We ran PBE+D3(BJ) on a sheet of Hf2SnS3Se3 (#8) (thickness 1 layer) and found that its formation energy is -1.02 eV/atom. We ran DFT (PBE) on the (110) surface plane of hafnium titanium silicide (HfTiSi4) (#22) (6.4 Å slab) and found that its density of states within about 0.2 eV of the Fermi level is 0.457 states/eV per atom. When cesium potassium fluoride (Cs7KF8) (#225) is calculated with optB88-vdW, the electron effective mass is 0.41 m_e. We ran DFT (PBE) on a neutral Ge-site vacancy (10-fold site) in MoGeSi (#31) (24 atoms per supercell, pure elements as reference) and found that its formation energy is 3.25 eV. We ran RPBE on yttrium titanium nickel oxide (Y2TiNiO6) (#14) (remark: doubtful) and found that its electron effective mass is 1.31 m_e. When Zn4Te3Se (#215) is calculated with MACE-MPA-0 (machine-learned potential), the shear modulus (Hill average) is 21.19 GPa, the Young's modulus (Hill average) is 55.34 GPa, the elastic constant C11 is 64.83 GPa, the elastic constant C12 is 38.95 GPa, the elastic constant C44 is 29.49 GPa and the Poisson's ratio (Hill average) is 0.306. We ran DFT (r2SCAN) on TaNb2C3 (R32) and found that its volume is 11.6 Å³/atom. We ran DFT (LDA) on Nb (Im-3m) (remark: doubtful) and found that its density of states within about 0.4 eV of the Fermi level is 1.393 states/eV per atom. We ran rev-vdW-DF2 on a neutral B-site vacancy in GaBNSb (#160) (28 atoms per supercell, pure elements as reference) and found that its formation energy is -0.34 eV. When the (110) surface plane of stishovite (SiO2) (15.0 Å slab) is calculated with DFT (PBE), the mean distance to the nearest neighbour is 1.759 Å, the distance between the film's outermost nuclei is 14.43 Å and the shortest distance between two atoms is 1.689 Å. When magnesium zinc selenide (Mg3ZnSe4) (#221) is calculated with PBE+D3, the volume is 20.5 Å³/atom. We ran DFT (PBEsol) on a neutral Ti vacancy (next to 5 S and 1 Se) in a sheet of Ti3S5Se (27-atom cell) and found that its height between the outermost atoms is 3.261 Å, its mean outward shift of the defect site's first shell of neighbours is 0.279 Å and its largest shift of a host atom is 1.397 Å. When the (110) surface plane of intermetallic MnCoPdNi (#25) (4.2 Å slab) is calculated with BLYP, the density of states within about 0.2 eV of the Fermi level is 1.074 states/eV per atom, the spin polarisation near the Fermi level is -65.29 % and the largest spin moment on one atom is 3.720 μB. When a sheet of InSbSe3 is calculated with DFT (LDA) (remark: doubtful: it includes the strain energy of another functional's geometry), the formation energy is -0.31 eV/atom. Experimentally, Co (P63/mmc) has an ordered moment of 1.71 μB (powder, for Co). We ran DFT (PBE) on hcp Co (#194) and found that its density of states within about 0.2 eV of the Fermi level is 0.884 states/eV per atom, its mean Fermi velocity is 3.350 10⁵ m/s, its spin polarisation near the Fermi level is -64.74 % and its largest spin moment on one atom is 1.661 μB. When a sheet of GeO (#129) (2 monolayers) is calculated with HSE06@PBE, the calculated smallest direct gap is 2.328 eV. We ran PW91 on the (110) surface plane of carobbiite (KF) (5.6 Å slab) (remark: doubtful: it includes the strain energy of another functional's geometry) and found that its surface energy is 0.41 J/m2. We ran SCAN on PtPdNi2Si2Ge2 (Pm) (remark: doubtful: it includes the strain energy of another functional's geometry) and found that its formation energy is -0.52 eV/atom. We ran PET-MAD-S 1.6 (machine-learned potential) on BaHfPt2Bi2 (R3m) and found that its volume is 27.8 Å³/atom. When BiSbSeTe2 (#6) is calculated with PET-MAD-S 1.6+D3(BJ) (machine-learned potential), the volume is 32.1 Å³/atom. When the (110) surface plane of Cu4OSe (#215) (13.2 Å slab) is calculated with r2SCAN+rVV10, the electron affinity is 4.76 eV. When a sheet of Hf3Se5Te (#8) (thickness 1 layer) is calculated with DFT (PBEsol) (remark: doubtful: it includes the strain energy of another functional's geometry), the formation energy is -1.25 eV/atom. When GeSb2S2Te2 (#160) is calculated with rVV10, the formation energy is -0.23 eV/atom. Measurements on Cs2PdHgCl6 (I4/mmm) find a volume of 30.03 Å³/atom (diffraction). When cesium palladium mercury chloride (Cs2PdHgCl6) (#139) is calculated with DFT (PBE), the volume is 32.2 Å³/atom. When tantalum tungsten molybdenum phosphide (TaWMo3P5) (#156) is calculated with DFT (LDA), the density of states within about 0.4 eV of the Fermi level is 0.401 states/eV per atom. When In4Al4S3Se5 (#6) is calculated with r2SCAN+rVV10, the volume is 26.1 Å³/atom. We ran PW91 on N substituting for O in thenardite (Na2SO4) (#70) (1-in-16 replacement) and found that its net spin moment of the cell is 1 μB and its largest spin moment on one atom is 0.501 μB. When a neutral N vacancy (site 2 of 2) in β-Ge3N4 (P63/m) (28-atom cell, N-rich) is calculated with SevenNet-0 (machine-learned potential), the formation energy is 2.07 eV. Measurements on Nb2O5 (orthorhombic, Pbam) find a band gap of 3.5 eV. We ran hybrid DFT (HSE06) on Nb2O5 (Pbam) and found that its calculated widest gap near the Fermi level is 4.011 eV and its calculated gap between filled and empty levels is 4.011 eV. When the (11-20) surface plane of Si2CGe (#156) (8.6 Å slab) is calculated with DFT (LDA) (remark: doubtful: it includes the strain energy of another functional's geometry), the surface energy is 0.50 J/m2. We ran DFT (PBEsol) on a substitutional Zn impurity in alpha-Fe (1-in-32 replacement) and found that its density of states within about 0.4 eV of the Fermi level is 0.936 states/eV per atom, its spin polarisation near the Fermi level is 29.50 %, its net spin moment of the cell is 64.36 μB and its largest spin moment on one atom is 2.176 μB. When tungsten ruthenium silicide (WRuSi) (#157) is calculated with BLYP (remark: doubtful: the average over energy may be far from the value at the Fermi level itself, and can even change the other way), the density of states within about 0.4 eV of the Fermi level is 0.869 states/eV per atom.